r²SCAN predicts that Au2EuIn4 in Pnma (remark: the magnetic order is undecided) has a maximum atomic magnetic moment μ_max of 6.87 μB, a saturation magnetisation μ_0M_s of 0.00 T, an absolute value of the spin polarization at E_F of 0.00 % and a ferromagnetic stabilization energy relative to the lowest competing magnetic order of -4 meV per magnetic atom.

HSE predicts that CuCdGeO4 in Pnma has a maximum atomic magnetic moment μ_max of 0.77 μB, a saturation magnetisation μ_0M_s of 0.00 T and a ferromagnetic stabilization energy relative to the lowest competing magnetic order of -1 meV per magnetic atom.

r²SCAN predicts that Ca14O32RuY in I-4m2 (remark: the magnetic order is undecided) has a maximum atomic magnetic moment μ_max of 1.30 μB, a saturation magnetisation μ_0M_s of 0.06 T and a ferromagnetic stabilization energy relative to the lowest competing magnetic order of 0.0 meV per magnetic atom.

r2SCAN+U gives MgNi2O4 in Pmma a maximum atomic magnetic moment μ_max of 1.67 μB, a saturation magnetisation μ_0M_s of 0.00 T and a ferromagnetic stabilization energy relative to the lowest competing magnetic order of -75 meV per magnetic atom.

r2SCAN+U gives AuCu31O48 in R3 a maximum atomic magnetic moment μ_max of 0.89 μB, a saturation magnetisation μ_0M_s of 0.00 T and a ferromagnetic stabilization energy relative to the lowest competing magnetic order of -60 meV per magnetic atom.

r²SCAN predicts that La2CuAlO6 in Pmna has a maximum atomic magnetic moment μ_max of 0.81 μB, a saturation magnetisation μ_0M_s of 0.00 T and a ferromagnetic stabilization energy relative to the lowest competing magnetic order of -168 meV per magnetic atom.

r2SCAN+U predicts that MgNi4O5 in P63/mmc has a maximum atomic magnetic moment μ_max of 1.67 μB, a saturation magnetisation μ_0M_s of 0.00 T and a ferromagnetic stabilization energy relative to the lowest competing magnetic order of -76 meV per magnetic atom.

SCAN predicts that Nb4O14Ru3 in P42/mnm (remark: the magnetic order is undecided) has a maximum atomic magnetic moment μ_max of 0.62 μB, a saturation magnetisation μ_0M_s of 0.10 T and an absolute value of the spin polarization at E_F of 100 %.

r²SCAN predicts that KMnO12TeTl3V2 in P1 has a maximum atomic magnetic moment μ_max of 2.53 μB, a saturation magnetisation μ_0M_s of 0.00 T and a ferromagnetic stabilization energy relative to the lowest competing magnetic order of -2 meV per magnetic atom.

r²SCAN predicts that BeCoW in Imma has a maximum atomic magnetic moment μ_max of 1.56 μB, a saturation magnetisation μ_0M_s of 0.58 T, an absolute value of the spin polarization at E_F of 37 % and a ferromagnetic stabilization energy relative to the lowest competing magnetic order of 49 meV per magnetic atom.

r²SCAN predicts that CoGaSc2 in Fm-3m has a maximum atomic magnetic moment μ_max of 1.67 μB, a saturation magnetisation μ_0M_s of 0.00 T, an absolute value of the spin polarization at E_F of 0.00 % and a ferromagnetic stabilization energy relative to the lowest competing magnetic order of -14 meV per magnetic atom.

r²SCAN predicts that AlTi2Nb26S48 in P-31m (remark: the magnetic order is undecided) has a maximum atomic magnetic moment μ_max of 0.90 μB, a saturation magnetisation μ_0M_s of 0.01 T, an absolute value of the spin polarization at E_F of 22 % and a ferromagnetic stabilization energy relative to the lowest competing magnetic order of 0.0 meV per magnetic atom.

r²SCAN gives CoPd2 in Immm a maximum atomic magnetic moment μ_max of 2.28 μB, a saturation magnetisation μ_0M_s of 0.77 T, an absolute value of the spin polarization at E_F of 59 % and a ferromagnetic stabilization energy relative to the lowest competing magnetic order of 114 meV per magnetic atom.

r²SCAN predicts that Ba7F48Ir8Mg in P1 (remark: the magnetic order is undecided) has a maximum atomic magnetic moment μ_max of 0.57 μB.

r2SCAN+U predicts that MnO4Sc2 in Cmcm has a maximum atomic magnetic moment μ_max of 4.20 μB, a saturation magnetisation μ_0M_s of 0.00 T and a ferromagnetic stabilization energy relative to the lowest competing magnetic order of -22 meV per magnetic atom.

r2SCAN+rVV10 gives Ag8B7BeGdHg15Se32 in P2 (remark: the magnetic order is undecided) a maximum atomic magnetic moment μ_max of 6.98 μB, a saturation magnetisation μ_0M_s of 0.05 T and a ferromagnetic stabilization energy relative to the lowest competing magnetic order of 0.0 meV per magnetic atom.

r2SCAN+rVV10 predicts that In3Se4S in P1 has a maximum atomic magnetic moment μ_max of 0.28 μB, a saturation magnetisation μ_0M_s of 0.00 T and a ferromagnetic stabilization energy relative to the lowest competing magnetic order of -15.5 meV per magnetic atom.

r²SCAN predicts that Co2GeHf in Fm-3m has a maximum atomic magnetic moment μ_max of 1.19 μB, a saturation magnetisation μ_0M_s of 0.43 T, an absolute value of the spin polarization at E_F of 100 % and a ferromagnetic stabilization energy relative to the lowest competing magnetic order of 142 meV per magnetic atom.

r²SCAN predicts that AuMnS2 in P63/mmc has a maximum atomic magnetic moment μ_max of 3.84 μB, a saturation magnetisation μ_0M_s of 0.58 T, an absolute value of the spin polarization at E_F of 100 % and a ferromagnetic stabilization energy relative to the lowest competing magnetic order of 9 meV per magnetic atom.

r2SCAN+U predicts that Cu16O24Sr7Zn in Pm has a maximum atomic magnetic moment μ_max of 0.60 μB, a saturation magnetisation μ_0M_s of 0.00 T and a ferromagnetic stabilization energy relative to the lowest competing magnetic order of -161 meV per magnetic atom.

r2SCAN+U predicts that dimanganese trioxide (Mn2O3) in P-31c has a maximum atomic magnetic moment μ_max of 4.04 μB, a saturation magnetisation μ_0M_s of 0.00 T and a ferromagnetic stabilization energy relative to the lowest competing magnetic order of -23.4 meV per magnetic atom. In the lab, Mn2O3 (Pbca) shows an ordered moment of 3.1 μB (for Mn, 2 K, neutron powder diffraction).

HSE predicts that B2O6V3 in R-3 has a maximum atomic magnetic moment μ_max of 2.27 μB, a saturation magnetisation μ_0M_s of 0.00 T and a ferromagnetic stabilization energy relative to the lowest competing magnetic order of -336 meV per magnetic atom.

r²SCAN predicts that Fe4Hf4SbSn3 in P-43m has a maximum atomic magnetic moment μ_max of 1.96 μB, a saturation magnetisation μ_0M_s of 0.34 T, an absolute value of the spin polarization at E_F of 68 % and a ferromagnetic stabilization energy relative to the lowest competing magnetic order of 26.8 meV per magnetic atom.

r²SCAN gives Ca6ZnMnZr8O24 in R3 a maximum atomic magnetic moment μ_max of 4.17 μB, a saturation magnetisation μ_0M_s of 0.00 T and a ferromagnetic stabilization energy relative to the lowest competing magnetic order of -1 meV per magnetic atom.

r²SCAN gives NiO3Rh in R3c a maximum atomic magnetic moment μ_max of 1.17 μB, a saturation magnetisation μ_0M_s of 0.24 T, an absolute value of the spin polarization at E_F of 100 % and a ferromagnetic stabilization energy relative to the lowest competing magnetic order of 51.1 meV per magnetic atom.

r2SCAN+rVV10 gives KBaGd2ONI4 in C2/m a maximum atomic magnetic moment μ_max of 6.83 μB, a saturation magnetisation μ_0M_s of 0.00 T and a ferromagnetic stabilization energy relative to the lowest competing magnetic order of -9 meV per magnetic atom.

r²SCAN predicts that Ca2O7Ru2 in Fd-3m has a maximum atomic magnetic moment μ_max of 1.37 μB, a saturation magnetisation μ_0M_s of 0.00 T and a ferromagnetic stabilization energy relative to the lowest competing magnetic order of -134 meV per magnetic atom.

r2SCAN+U predicts that Fe7MnO20Y4 in P2 (remark: the magnetic order is undecided) has a maximum atomic magnetic moment μ_max of 3.75 μB, a saturation magnetisation μ_0M_s of 0.03 T, an absolute value of the spin polarization at E_F of 8 % and a ferromagnetic stabilization energy relative to the lowest competing magnetic order of -66 meV per magnetic atom.

r²SCAN predicts that Li2BiCu4O8 in P2/c has a maximum atomic magnetic moment μ_max of 0.53 μB, a saturation magnetisation μ_0M_s of 0.00 T, an absolute value of the spin polarization at E_F of 0.00 % and a ferromagnetic stabilization energy relative to the lowest competing magnetic order of -16 meV per magnetic atom.

r²SCAN predicts that CoCuO2 in C2/m (remark: the magnetic order is undecided) has a maximum atomic magnetic moment μ_max of 2.44 μB.

HSE predicts that MgNiO2 in P4/mmm has a maximum atomic magnetic moment μ_max of 1.67 μB, a saturation magnetisation μ_0M_s of 0.00 T and a ferromagnetic stabilization energy relative to the lowest competing magnetic order of -126 meV per magnetic atom.

r²SCAN gives As2BFe2Mn2 in I4/m a maximum atomic magnetic moment μ_max of 2.95 μB, a saturation magnetisation μ_0M_s of 1.36 T, an absolute value of the spin polarization at E_F of 7 % and a ferromagnetic stabilization energy relative to the lowest competing magnetic order of 86 meV per magnetic atom.